LiAg₃O₂ (No. 72), (001) plane strained biaxially by +1.5%
functional: DFT (PBEsol)
distance from Ag to its farthest first-shell neighbor: 2.119 Å
strain along the (001) plane normal: -1.000 %

La₃GdPt₄Bi₄ (No. 215), +1.5% uniaxial deformation along [001]
functional: DFT (PBE)
net spin moment: 0.6 μB/atom

In2GaAlN4 (Cm), +2.4% biaxial strain in the (001) plane, other dimensions held
functional: GFN1-xTB (tight binding)
E_strain: 10.03 meV atom⁻¹
average of the two in-plane principal stresses (tension taken as positive): 4.280 GPa

hexagonal diamond Si (No. 194), +2.4% uniaxial deformation along [11̄00]
functional: CHGNet 0.3.0 (machine-learned potential)
remark: without LO-TO splitting
highest-frequency Γ mode without LO–TO splitting: 375 1/cm
measured: unstrained Si (4-layer polytype, P63/mmc): highest zone-centre phonon = 516 cm⁻¹ (powder, Raman at room temperature)